Computed values

At the r²SCAN+D3(BJ) level, SSeSn (space group P2/m) shows a volume per atom of 24.7 A^3/atom.
At the DFT-r2SCAN level, SV (space group Cm) shows a volume per atom of 14.1 A^3/atom. Experimentally, SV (P63/mmc) has a volume of 14.21 Å³/atom (diffraction).